Simulation summary

* niobium, +1% biaxial strain in the (001) plane: GFN1-xTB (tight binding) V/N 19 Å^3/atom [measured: unstrained Nb (Im-3m): volume 17.98 Å³/atom (diffraction)]
* Ni2CoRuGe4 (#6), -1.5% biaxial strain in the (001) plane: GGA-PBEsol V/N 13 Å^3/atom
* KS (P-62m): PBE+D3 V/N 31 Å^3/atom
* ordered Ni2Si0.25Ge0.75 (#187): SevenNet-0 (machine-learned potential) V/N 12 Å^3/atom
* B1 lanthanum monoselenide: GGA-PBEsol V/N 27 Å^3/atom [measured: volume 27.60 Å³/atom (diffraction)]
* tantalum nitride (#186): LDA V/N 13 Å^3/atom [measured: TaN (P6/mmm): volume 11.28 Å³/atom (diffraction)]
* MoHfO5 (#107), at 7.5 GPa: r²SCAN V/N 18 Å^3/atom
* mercury telluride (#216), +0.8% uniaxial strain along [001]: revPBE+D3(BJ) V/N 35 Å^3/atom [measured: unstrained HgTe (F-43m): volume 33.50 Å³/atom (diffraction)]